Bi8SiF6 (space group P1) by r2SCAN meta-GGA -> net magnetic moment 0.00 μB per atom
CuCd (space group Pm-3m) by r²SCAN+rVV10 -> net magnetic moment 0.00 μB per atom
Li2Ti3Pt2CuAl3 (space group Imm2) by B3LYP -> net magnetic moment 0.00 μB per atom
SnAs2 (space group Pbam) by r²SCAN+rVV10 -> net magnetic moment 0.00 μB per atom
AgVP2Se6 (space group P1) by r²SCAN+rVV10 -> net magnetic moment 0.20 μB per atom [lab value: AgVP2Se6 (C2): saturation moment per atom = 0.15 μB (isothermal magnetization)]
BeBPS (space group Pmn2_1) by HSE06 hybrid DFT -> net magnetic moment 0.00 μB per atom
NaMo3Tc3Te3Se5 (space group P1) by r²SCAN+rVV10 -> net magnetic moment 0.00 μB per atom
ReSi2 (rhenium disilicide) (space group I4/mmm) by r2SCAN meta-GGA -> net magnetic moment 0.00 μB per atom